{"compound": "Ga5AlSb3As3", "space_group": "P3m1", "method": "PBEsol", "E_form [eV/atom]": -0.18}
{"compound": "C8H8N4O2", "space_group": "P2_1/c, #14", "system": "at p = 0.5 GPa", "method": "HSE06+D3", "calculated minimum vertical band gap [eV]": 5.670}
{"compound": "scheelite LuNbO4", "space_group": "I4_1/a, #88", "method": "MACE-MPA-0 (machine-learned potential)", "remark": "without LO-TO splitting", "highest optical phonon frequency at Γ [1/cm]": 774}
{"compound": "Al5N2P2Bi", "space_group": "I-4m2", "method": "r²SCAN", "E_form [eV/atom]": -0.58}
{"compound": "Co2Ag3Cu3", "space_group": "Amm2, #38", "method": "PBEsol", "E_form [eV/atom]": 0.27}
{"compound": "Tl2PbGe2Te4", "space_group": "C2/m, #12", "method": "BEEF-vdW", "remark": "doubtful: it includes the strain energy of another functional's geometry", "E_form [eV/atom]": -0.21}
{"compound": "N", "space_group": "C2/m, #12", "system": "at p = 0.5 GPa", "method": "PBEsol+D3(BJ)", "remark": "doubtful", "harmonic mean of the directional hole effective masses [m0]": 4.108}
{"compound": "YCoZn4", "space_group": "F-43m, #216", "method": "r2SCAN+rVV10", "E_form [eV/atom]": -0.18}
{"compound": "C6H14P4O4Te2", "space_group": "P-1, #2", "system": "(001)-plane biaxial strain: -1.2%", "method": "HSE06+D3(BJ)", "calculated band gap [eV]": 1.11}
{"compound": "C10H6Cl6N2O2", "space_group": "P-1, #2", "method": "rVV10", "me* [m0]": 1.35}
{"compound": "ZrS2I2", "space_group": "P-1, #2", "system": "(001)-plane biaxial strain: +1.5%", "method": "SevenNet-0+D3(BJ) (machine-learned potential)", "volume [Å3/atom]": 29.3}
{"compound": "G-phase MnAl12", "system": "(001)-plane biaxial strain: -1.5%", "method": "PBEsol+DMFT", "largest long-lived d-shell local moment in the paramagnetic state [μB]": 0.196, "max. d-shell μ_inst [μB]": 1.922, "mass enhancement m*/m": 1.078}
{"compound": "Y3Sc3C2", "space_group": "C2/m", "system": "C2/m order with 50% unlike pairs", "method": "HSE06", "calculated band gap [eV]": 0.00}
{"compound": "B-type Y2O3", "method": "PBEsol", "calculated minimum vertical band gap [eV]": 4.200, "experimental value": "Y2O3 (cubic, Ia-3): band gap = 5.6 eV"}
{"compound": "Mg3TeSe2", "space_group": "Immm, #71", "method": "HSE06", "remark": "doubtful", "me* [m0]": 0.26}
{"compound": "In2Hf2O7", "space_group": "C2/m, #12", "method": "r²SCAN", "absorption edge at α = 10 μm⁻¹ [eV]": 4.947, "reflectance R at λ = 589 nm [%]": 10.32, "RI at 589 nm": 1.947, "imaginary part of the refractive index at 589 nm": 0.000, "RI at 193 nm": 2.227, "imaginary part of the refractive index at 193 nm": 0.604}
{"compound": "TiNb11", "space_group": "Cmmm", "system": "-3% uniaxial strain along [100]", "method": "r²SCAN", "density of electronic states g(E) within roughly 0.4 eV on either side of the Fermi level [states/eV per atom]": 1.378}
{"compound": "SrPdIn", "space_group": "P-62m, #189", "method": "PET-OMat-S (machine-learned potential)", "min. optical phonon freq. at Γ (imag. as negative) [1/cm]": 66.28}
{"compound": "Al6PSb5", "space_group": "Pmmm, #47", "method": "PBEsol", "volume [Å3/atom]": 20.7}
{"compound": "C18H10Cl2O2Se2", "space_group": "P-1", "method": "MACE-MPA-0+D3(BJ) (machine-learned potential)", "volume [Å3/atom]": 12.0}
{"compound": "MgMn5Te6", "space_group": "P3m1, #156", "method": "MVS", "magnetic moment per atom [μB per atom]": 2.08}
{"compound": "CoNiHf3Si4", "space_group": "Cm, #8", "method": "r²SCAN", "volume [Å3/atom]": 14.9}
{"compound": "MnGaGe", "space_group": "P4/nmm", "system": "spins alternating (001) planes", "method": "r²SCAN", "a [Å]": 3.985, "lattice parameter c [Å]": 5.921, "density [g/cm3]": 6.969, "nearest-neighbor distance averaged over all atoms [Å]": 2.525, "experimental value": "MnGaGe (P4/nmm): a = 3.966, c = 5.885 Å"}
{"compound": "Nb5CoZn4", "space_group": "P4/mmm", "method": "PBEsol+DMFT", "largest long-lived d-shell local moment in the paramagnetic state [μB]": 0.545, "max. d-shell μ_inst [μB]": 1.761, "mass enhancement m*/m": 1.411}